Crystal	Space group	System	expt.	Functional	Remark	Result
Sc2PBi	P63/mmc, no. 194	+1.5% isotropic strain within the (11-20) plane	-	DFT-HSE06	-	near-Fermi-level density of states (DOS, window half-width ≈ 0.2 eV) 0.305 states/eV per atom; strain energy per atom 4.185 meV atom⁻¹; average in-plane stress (σxx + σyy)/2 (tensile > 0) 1.931 GPa
Sr2Ag2NiO2Se2	I4/mmm	-	-	MS-PBEl	-	net magnetization 0.2 μB per atom
Y3Zn2CdIn6	C2/m	-	-	MACE-MPA-0 (machine-learned potential)	-	transverse sound velocity vt of the polycrystalline aggregate 2.204 km/s; Debye temperature (elastic) 253.6 K
CaGeF6	R-3m, no. 166	-	-	DFT-HSE06	-	calculated Eg (direct) 8.179 eV
Ga4Te2SeS	R3m, no. 160	-	-	r2SCAN+D3(BJ)	-	cell volume per atom 27 A^3/atom
W3V	Cmcm, no. 63	in the Nb3V lattice	-	DFT-r2SCAN	-	near-Fermi-level density of states (DOS, window half-width ≈ 0.2 eV) 0.410 states/eV per atom
Ru2Ga3	I4/mmm, no. 139	in the Ru2Al3 lattice	-	PBEsol+SOC	-	calculated bandgap 0.0 eV
In3AlAsSb3	Cm, no. 8	-	-	DFT-r2SCAN	-	highest phonon frequency at q = 0 for the cell used in the calculation 310.4 cm⁻¹
BaMgCuAs2	I-4m2, no. 119	-	-	DFT-r2SCAN	-	cell parameter a 4.216 Å; cell parameter along the c axis 12.98 Å; ρ 5.397 g cm⁻³; mean nearest-neighbour distance 2.753 Å
Ge2Nb2O7	C2/m	-	-	DFT-PBEsol	-	minimum optical phonon frequency ω_min at the Γ point (imaginary modes negative) -115.2 cm⁻¹; average high-frequency dielectric constant 7.077; long-wavelength refractive index n∞ averaged over polarisation directions 2.660
hexagonal Gd2O2S	P-3m1, no. 164	-	ordered moment 6.78 μB (powder, for Gd, 1.8 K, magnetisation plateau above 12 T)	DFT (LDA)	-	largest atomic spin magnetic moment 6.877 μ_B
Al2PAsO8	Cmmm, no. 65	-	-	r2SCAN+D3(BJ)	-	average electron effective mass 0.40 m_e
K2AuI	Fm-3m, no. 225	-	-	ωB97X	-	calculated bandgap 6.8 eV
Ge2BiSbTe5	Cm, no. 8	-	-	DFT-HSE06	doubtful: the gap is so narrow that the bands may be crossed or inverted	calculated bandgap 0.1 eV
Zn4SeS2Te	Cm, no. 8	under uniaxial strain of +3.6% in the [100] direction, other dimensions fixed	-	Stillinger-Weber (force field)	-	strain energy per atom 11.34 meV atom⁻¹; uniaxial stress (+ tensile, − compressive) 4.346 GPa
NbCrC2	P4/mmm	-	-	AM05	-	near-Fermi-level density of states (DOS, window half-width ≈ 0.4 eV) 0.633 states/eV per atom; spin polarisation near the Fermi level 40.37 %; largest atomic spin magnetic moment 1.685 μ_B